HfVCSi (#160) by DFT (r2SCAN) → atomic volume 13.6 A^3/atom
In2SSe2 (#164), ε_biax = -1% in the (0001) plane by PBE+D3(BJ) → atomic volume 24.3 A^3/atom
WGe2 (P6222) by revTPSS → atomic volume 14.9 A^3/atom
L11 PtPd (R-3m), at 3 GPa by MACE-MPA-0 (machine-learned potential) → atomic volume 15.2 A^3/atom
Fe3CoNi (Fmm2), -1.2% biaxial strain in the (100) plane by PET-OMat-S (machine-learned potential) → atomic volume 11.3 A^3/atom
Co3NiSi4 (#146) by MACE-MPA-0 (machine-learned potential) → atomic volume 10.8 A^3/atom
silicon dioxide (#1), ε_biax = +0.5% in the (001) plane by non-SCC DFTB (tight binding) → atomic volume 16.3 A^3/atom [experimental value: unstrained SiO2 (P1): volume = 14.74 Å³/atom (diffraction)]
NaMgP (#186), ε_biax = +1.5% in the (0001) plane by PET-MAD-S 1.6 (machine-learned potential) → atomic volume 25.6 A^3/atom
VTaO4 (#166) by DFT-PBE → atomic volume 10.0 A^3/atom
TiNiCuAl (#99) by DFT-PBE → atomic volume 13.4 A^3/atom
GeSi3C6 (#160), 8 GPa by GFN1-xTB (tight binding) → atomic volume 10.0 A^3/atom
MgZrS3 (#1) by DFT (r2SCAN) → atomic volume 21.9 A^3/atom